DFT results

Compound & Space group & System & Theory & Remark & Computed lowest direct band-gap energy E_dir [eV] & measured \\
\hline
CdSiP₂ chalcopyrite & - & (100)-plane biaxial strain: +2% & r²SCAN & - & 1.746 & unstrained CdSiP2 (chalcopyrite, I-42d): smallest direct gap 2.75 eV (300 K, A, B, C transitions unresolved, electroreflectance) \\
Ba₃In₂O₆ & I4/mmm & - & r2SCAN50 & - & 5.774 & - \\
PCl₃ & P6₃ & at p = 1 GPa & HSE06+D3 & - & 5.172 & - \\
SrCaAgAs & F4̄3m & - & r2SCAN0 & doubtful: the step to a band edge, which was taken from another method's bands, may not hold here & 0.917 & - \\
Ba₂Nb₂O₇ & C2/m & at p = 16 GPa & HSE & - & 4.224 & - \\
BiAlF6 & R-3 & at 16 GPa & PBEsol+D3 & - & 4.990 & - \\
Sc7InN8 & Cmmm & - & r²SCAN & - & 0.827 & - \\
GaB4As4Sb & Imm2 & on the lattice of GaB4P4Sb & HSE & - & 0.439 & - \\
Sr₂Au₂HfSe₅ & C2/m & - & mTASK & - & 0.947 & - \\
SrAl₄O₇ & C2/c & +2% uniaxial strain parallel to [010] & HSE & - & 5.395 & SrAl4O7 (C2/c): optical gap 5.11 eV (powder, doped with 15% Dy3+, combustion synthesis, UV absorption) \\
Al4P3As & P-4m2 & +1% biaxial strain in the (001) plane & TASK & - & 2.336 & - \\
ordered Ga₀.₂₅Al₀.₇₅N & P3m1 & [0001] axis strained by +2.4%, remaining dimensions unchanged & HSE & - & 4.408 & Ga0.25Al0.75N (alloy, wurtzite, P63mc): band gap 5.25 eV (film, 300 K, deep-UV photoluminescence) \\
TaCoCuAl & F4̄3m & - & r²SCAN & doubtful: the gap is so narrow that the bands may be crossed or inverted & 0.790 & - \\
KMg₄SbBi₂ & P4/mmm & +0.8% uniaxial strain parallel to [001] & WC & - & 0.729 & - \\
SnTiS₂Se₂ & P3m1 & - & SCAN0 & - & 1.787 & - \\
CaMgS₂ & Cmcm & - & HSE & - & 4.066 & - \\